DFT results

Experiment gives Cd0.5Ca0.5O (alloy, Fm-3m) an optical gap of 2.83 eV. HSE06 predicts that CaCdO₂ (space group Pnma) has a calculated least direct gap of 2.87 eV and a calculated band gap with spin-orbit coupling of 2.87 eV. r2SCAN predicts that the (110) Rb₂TiSi₆O₁₅ surface (space group Cc) has a surface energy of 1.29 J/m². r²SCAN+D4 predicts that YTe₃ (space group Cmcm) has a bulk modulus of 43 GPa. r2SCAN predicts that the (11-20) surface of SrAcIn (space group P63/mmc) has a work function of 3.08 eV. r²SCAN+U+rVV10 predicts that the (010) AgCuF₃ surface (space group P2₁/c) has a surface energy of 0.59 J/m². r2SCAN predicts that Ca₂₄AuHf₃O₃₂ (space group P4/mmm) has a bulk modulus of 108 GPa. r2SCAN gives the (100) BiMnO₃ surface (space group Pnma) a surface energy of 0.69 J/m². r²SCAN+rVV10, against HSE06's band edges gives an Ag atom occupying an In lattice site (Ag_In) in Ba₄In₂Te₂Se₅ (space group P4/mbm) a defect's donor level, below the conduction-band bottom of 2.10 eV, a defect's acceptor level, above the valence-band top of 0.56 eV and a defect's deepest level, from the nearer band edge of 0.88 eV. r2SCAN predicts that Nd(OH)2Cl (space group P21/m) has a shear modulus of 31 GPa and a Young's modulus of 79 GPa. r²SCAN+rVV10 predicts that CuPtPSe₂ (space group Cmc2₁) has a net magnetic moment of 0.00 μB per atom. r²SCAN+U gives Ti2VO4 (space group Imma) a bulk modulus of 140 GPa. r²SCAN+rVV10 predicts that wurtzite MgS (space group P6₃mc) has a calculated least direct gap of 4.11 eV. r2SCAN predicts that the (201) Mg₂SeS surface (space group P4̄m2) has a surface energy of 0.77 J/m². r²SCAN+rVV10 gives In3GaSb4 (space group I-42m) a density of 5.67 g/cm³, an energy above competing phases of 5 meV/atom and a cohesive energy of 2.97 eV/atom. r²SCAN+U+rVV10 predicts that Cs2NiO2 (space group I4/mmm) has a volume of 25.5 Å³ per atom. a fit to the RPA's screening (on r²SCAN's bands) gives MgSiAsP (space group I2₁2₁2₁) an inverse range of the screening of 1.18 Å⁻¹.